DFT-PBEsol predicts that NbTiN₂ (P4/mmm, #123) (under biaxial strain of -1.6% in the (001) plane) has a volume of 9.7 Å³/atom. DFT-PBEsol predicts that Chevrel-phase Mo₃Te₄ (uniaxial strain ε = +2% along [0001]) has a volume of 24.9 Å³/atom. Measurements on unstrained Mo3Te4 (R-3) find a volume of 24.94 Å³/atom (293 K, diffraction). DFT-PBEsol gives SnIn₇Ir₄Rh₂ (Pm, #6) a volume of 20.2 Å³/atom. DFT (LDA) predicts that Ta₂Mo₂S₃Te₅ (P3m1, #156) (remark: doubtful: it includes the strain energy of another functional's geometry) has an E_f of -0.54 eV per atom. DFT-PBEsol predicts that Cs2NiF4 (I4/mmm) has an E_f of -2.31 eV per atom. DFT-r2SCAN gives Pt6Cu2Zn (Fmmm) an E_f of -0.23 eV per atom. DFT-HSE06 predicts that MoKRbCl₄Br₂ (C2, #5) (uniaxial strain ε = +2.4% along [001]) has a highest spin moment of any atom of 1.528 μ_B. v2-sregTM gives In5N2Sb3 (Imm2) (at 3 GPa) a near-Fermi-level density of states (DOS, window half-width ≈ 0.2 eV) of 0.263 states/eV per atom. DFT-HSE06 predicts that BiAs₃Se₆ (P2₁/m, #11) has a calculated E_g of 0.98 eV. DFT-r2SCAN gives BiAg₂Pd₃ (Cmmm, #65) (lattice fixed to that of Pd₃Ag₂Sn) a near-Fermi-level density of states (DOS, window half-width ≈ 0.2 eV) of 0.438 states/eV per atom. BEEF-vdW predicts that Cu2HfSSe2 (C2/m) (-2.4% uniaxial strain along [010]) has a volume of 20.8 Å³/atom. r²SCAN+D3(BJ) predicts that HgNbI₄ (C2/m, #12) has a volume of 37.5 Å³/atom. DFT-HSE06 gives MnCo2B4 (Immm) (spins 90° spiral) (remark: doubtful: it includes the strain energy of another functional's geometry) a ΔE vs. the calculation with initially parallel spins of 22.45 meV per Mn atom. MACE-MPA-0 (machine-learned potential) gives Ir₆W₂SiGe₃ (I4mm, #107) an E_f of -0.18 eV per atom. revTPSS gives FeSc₂Mg (P4/mmm, #123) a near-Fermi-level density of states (DOS, window half-width ≈ 0.2 eV) of 0.399 states/eV per atom. PET-MAD-S 1.6 (machine-learned potential) gives NaBa2O6At (Fm-3m) a longitudinal sound velocity v_l (polycrystalline) of 4.815 km s⁻¹, a transverse sound velocity v_t of the polycrystalline aggregate of 2.841 km s⁻¹ and a θ_D from the mean sound velocity of 377.8 K. BLYP predicts that NbHf₂LuO₈ (I-4m2, #119) has a m_e* of 1.04 m0. BEEF-vdW predicts that Sn₂Co₃Nb₂ (R3m, #160) has a calculated E_g of 0.00 eV. PET-OMat-S (machine-learned potential) predicts that ZnHgSeTe (P-4m2, #115) has an incompressibility of 42 GPa. DFT-HSE06 predicts that InGa4AlN6 (P3) (-0.5% uniaxial strain along [0001]) has a reflectivity R(λ = 589 nm) of 15.34 %, a n(589 nm) of 2.288, an Im(ñ) at 589 nm of 0.000, a n(193 nm) of 2.759 and an Im(ñ) at 193 nm of 0.783. PBEsol+DMFT gives CoFe₃Ir₄Sr₈ (R3m, #160) a largest lasting magnetic moment of any d shell in the paramagnetic regime of 2.162 μ_B and a largest instantaneous d-electron local moment of 2.470 μ_B. TASK predicts that Li₃AsS₃Te (R3m, #160) has a calculated minimum direct band gap of 2.331 eV. r²SCAN+rVV10 gives TiPt7 (P-6m2) a near-Fermi-level density of states (DOS, window half-width ≈ 0.2 eV) of 1.131 states/eV per atom. LAK predicts that HfCs₂Br₅I (I4mm, #107) (+2% biaxial strain in (110), no Poisson relaxation) has a calculated E_g of 3.33 eV. PET-OMAD-S (machine-learned potential) gives Ga₅InBAs₇ (R3m, #160) a lowest q = 0 optical phonon frequency ν_opt (minus sign if imaginary) of 29.82 cm^-1. DFT-PBEsol predicts that MoZr₂C₂ (P-6m2, #187) (lattice fixed to that of Ti₂MoC₂) has a near-Fermi-level density of states (DOS, window half-width ≈ 0.2 eV) of 0.301 states/eV per atom. DFT-r2SCAN predicts that Ga₃Ni₂Mn (P4/mmm, #123) (lattice fixed to that of MnNi₂Al₃) has a net spin moment of 0.00 Bohr magnetons per atom. GFN1-xTB (tight binding) predicts that 2H-NbS2 (P63/mmc) (+1.5% uniaxial strain along [1-100], other dimensions held) (remark: doubtful: it relaxed to a cell whose proportions differ from the given one's by over 8%) has a near-Fermi-level density of states (DOS, window half-width ≈ 0.2 eV) of 1.419 states/eV per atom, a ΔE vs. the undeformed cell of 0.261 meV atom⁻¹ and a σ_uniaxial (tensile > 0) of 0.676 GPa. DFT-r2SCAN predicts that Ti₄Ge₃O (Cmmm, #65) has a volume of 15.5 Å³/atom. SOGGA gives Ti₅C₃P₂ (R-3m, #166) an E_f of -1.07 eV per atom. GFN1-xTB (tight binding) predicts that Pt3ZrTeSe7 (P3m1) (remark: doubtful: it relaxed to a cell whose proportions differ from the given one's by over 8%) has a near-Fermi-level density of states (DOS, window half-width ≈ 0.4 eV) of 0.692 states/eV per atom. DFT-HSE06 gives In₃AgAu₃Sb₂ (I-4m2, #119) a near-Fermi-level density of states (DOS, window half-width ≈ 0.2 eV) of 0.236 states/eV per atom.